Calculated properties

| compound | symmetry | case | experimental value | method | remark | result |
|---|---|---|---|---|---|---|
| monoclinic ordered In$_{0.6}$Al$_{0.4}$P$_{0.8}$Sb$_{0.2}$ | Cm | neutral vacant aluminum site (Va$_{\mathrm{Al}}$) (next to 1 P and 3 Sb), 30-atom host supercell, chemical potentials taken from the elemental phases | - | r2SCAN+rVV10 | - | defect formation energy 2.81 eV |
| PuRh3 | Pm-3m | - | - | r²SCAN | - | density of states within about 0.2 eV of the Fermi energy 2.514 states/eV per atom; avg. Fermi velocity v$_{F}$ 1.633 10⁵ m/s |
| monoclinic HfTaSe$_{2}$Te$_{2}$ | Cm | tantalum-site chromium (Cr$_{\mathrm{Ta}}$), doped with 25% chromium | - | r2SCAN+rVV10 | - | cell parameter a 14.55 Å; lattice parameter b 3.743 Å; c-axis lattice parameter 6.466 Å; average distance from the dopant site to its 6 nearest neighbors 2.665 Å; ΔV/V (per-atom volumes) 0.985 % |
| trigonal TiPtSTe$_{3}$ | P3m1 | neutral vacant sulfur site (Va$_{\mathrm{S}}$), 24-atom supercell | - | PBEsol+DMFT | - | largest lasting magnetic moment of any d shell in the paramagnetic regime 0.490 Bohr magnetons; largest instantaneous d-electron local moment 1.592 Bohr magnetons |
| InMnVF6 | P312 | (11-20) surface, 8.2 Å film | - | PET-OMat-S (machine-learned potential) | - | surface energy γ 0.43 J m⁻² |
| (10$\bar{1}$0)-oriented hexagonal intermetallic Mg$_{2}$Ga surface | P$\bar{6}$2m | slab thickness = 14.0 Å | - | r²SCAN | - | ⟨d$_{NN}$⟩ 2.858 Å; height difference between the highest and lowest nuclei in the film 12.44 Å; shortest interatomic distance 2.782 Å |
| tetragonal Ti$_{2}$CrRh$_{2}$CoAl$_{2}$ | P$\bar{4}$m2 | rhodium-site platinum (Pt$_{\mathrm{Rh}}$) (site 1 of 2), sublattice concentration 1/8 | - | r²SCAN | - | density of states within about 0.4 eV of the Fermi energy 0.590 states/eV per atom; net μ$_{spin}$ per cell 14.5 Bohr magnetons; largest single-site spin moment (m$_{max}$) 2.410 Bohr magnetons |
| CsH2I | Pmmn | S substituting for I, 1 in 8 | - | r²SCAN | - | energy of substitution 2.59 eV |
| (110)-oriented tetragonal intermetallic Ta$_{2}$Nb$_{2}$Ru surface | I4/mmm | slab thickness = 9.0 Å | - | LDA | doubtful: it includes the strain energy of another functional's geometry | surface energy γ 2.78 J m⁻² |
| Sn3PtS4Se4 | P1 | neutral Se-on-Sn antisite (site 2 of 3), 24-atom cell, from the pure elements | - | LDA | doubtful: it includes the strain energy of another functional's geometry | defect formation energy 1.74 eV |
| orthorhombic BaPbSr$_{2}$Hf$_{2}$S$_{8}$ | Amm2 | - | - | LDA | doubtful: it includes the strain energy of another functional's geometry | ΔH$_{f}$ -1.72 eV atom⁻¹ |
| Pt2SSe3 | - | P substituting for Se (site 2 of 2) in a sheet, 1 in 12 | - | r²SCAN | - | computed largest gap near E$_{F}$ 1.117 eV; computed energy gap between occupied and unoccupied states 0.000 eV |
| Pd5Ni | R32 | (10-10) surface, 6.7 Å film | - | HSE | - | computed E$_{gap}$ 0.00 eV |
| tetragonal intermetallic Mg$_{2}$Rh | I4/mmm | neutral vacant magnesium site (Va$_{\mathrm{Mg}}$), 27-atom supercell, Mg-rich conditions | - | PET-OMat-S (machine-learned potential) | - | defect formation energy 2.14 eV |
| tetragonal Cs$_{3}$IrO$_{4}$ (cesium iridium oxide) | I4/mmm | iridium-site platinum (Pt$_{\mathrm{Ir}}$), sublattice concentration 1/4 | - | r2SCAN+rVV10 | - | computed largest gap near E$_{F}$ 0.566 eV; computed energy gap between occupied and unoccupied states 0.566 eV |
| orthorhombic GaB$_{4}$As$_{5}$ | Imm2 | - | - | PBEsol+D3(BJ) | doubtful | electron band mass 0.29 m0 |
| hexagonal Mo$_{4}$AlGeC$_{2}$ | P$\bar{6}$m2 | germanium-site lead (Pb$_{\mathrm{Ge}}$), sublattice concentration 1/4 | - | GGA-PBEsol | - | density of states within about 0.4 eV of the Fermi energy 0.594 states/eV per atom |
| (11$\bar{2}$0)-oriented trigonal ordered Zr$_{0.5}$Ti$_{0.5}$NbN$_{2}$ surface | P3m1 | slab thickness = 4.5 Å | - | MS-B86bl | - | work function φ 3.59 eV |
| monoclinic RhMn$_{2}$NiSe$_{8}$ (rhodium manganese nickel selenide) | C2/m | - | - | GGA-PBEsol | not the ground state | density of states within about 0.4 eV of the Fermi energy 0.486 states/eV per atom; spin polarization around the Fermi energy -2.87 %; largest single-site spin moment (m$_{max}$) 3.246 Bohr magnetons |
| trigonal Ca$_{2}$Al$_{2}$Se$_{5}$ (calcium aluminum selenide) | P$\bar{3}$m1 | neutral interstitial selenium (Se$_{\mathrm{i}}$), 36-atom supercell | - | PBEsol0 | - | computed largest gap near E$_{F}$ 2.416 eV; computed energy gap between occupied and unoccupied states 2.416 eV |
| tetragonal K$_{4}$AgCl$_{5}$ (potassium silver chloride) | I4 | (110) face, slab thickness = 13.5 Å | - | sX-LDA | - | computed E$_{gap}$ 4.45 eV |
| Mn3Rh2Se8 | C2/m | - | - | HSE | not the ground state | computed E$_{gap}$ 0.00 eV |
| (11$\bar{2}$0)-oriented rhombohedral ordered Cd$_{0.2}$Zn$_{0.8}$Se$_{0.2}$Te$_{0.8}$ surface | R3m | slab thickness = 4.3 Å | - | LDA | - | electron affinity 3.14 eV |
| monoclinic PdCuP$_{2}$O$_{7}$ | C2 | neutral interstitial krypton atom (Kr$_{\mathrm{i}}$), 33-atom supercell | - | GGA-PBEsol | not the ground state | max. displacement of host atoms 0.760 Å |
| triclinic WSi$_{5}$C$_{5}$N | P1 | widely separated impurity pair | - | r²SCAN | - | cell parameter a 6.207 Å; lattice parameter b 6.280 Å; c-axis lattice parameter 6.928 Å; d$_{min}$(N–N) 4.402 Å |
| Hf3Ir3Co3Al2In | Imm2 | - | - | HISS | - | magnetic moment 0.25 Bohr magnetons per atom |
| monoclinic SnTaO$_{3}$ (tin tantalum oxide) | C2 | (100) face, slab thickness = 7.7 Å | - | MACE-MPA-0 (machine-learned potential) | - | surface energy γ 0.52 J m⁻² |
| orthorhombic lithium hydroxide | Ama2 | - | LiOH (P4/nmm): refractive index = 1.464 (at 589 nm) | HSE06+BSE | - | E$_{b}$ (lowest direct exciton) 1.140 eV; E$_{opt}$ (first bright exciton) 5.416 eV; n(589 nm) with excitonic effects 1.617 |
| RbMgAgTe2 | I-4m2 | (100) surface, 6.7 Å film | - | HISS+SOC | - | electron affinity 2.86 eV |
| orthorhombic intermetallic Ti$_{4}$AgCu$_{3}$Al$_{4}$ | Amm2 | neutral vacant copper site (Va$_{\mathrm{Cu}}$) (site 2 of 2), 36-atom supercell | - | vdW-DF | - | density of states within about 0.4 eV of the Fermi energy 0.806 states/eV per atom; spin polarization around the Fermi energy -5.48 %; net μ$_{spin}$ per cell 12.19 Bohr magnetons; largest single-site spin moment (m$_{max}$) 1.083 Bohr magnetons |
| orthorhombic Cs$_{2}$Zn$_{3}$S$_{4}$ (cesium zinc sulfide) | Ibam | zinc-site gallium (Ga$_{\mathrm{Zn}}$) (site 2 of 2), sublattice concentration 1/12 | - | r²SCAN | - | energy of substitution 1.56 eV |
| Nb3S | C2 | N substituting for S, 1 in 8 | - | r²SCAN | - | cell parameter a 11.36 Å; lattice parameter b 10.35 Å; c-axis lattice parameter 4.839 Å; average distance from the dopant site to its 8 nearest neighbors 2.465 Å; ΔV/V (per-atom volumes) -1.235 % |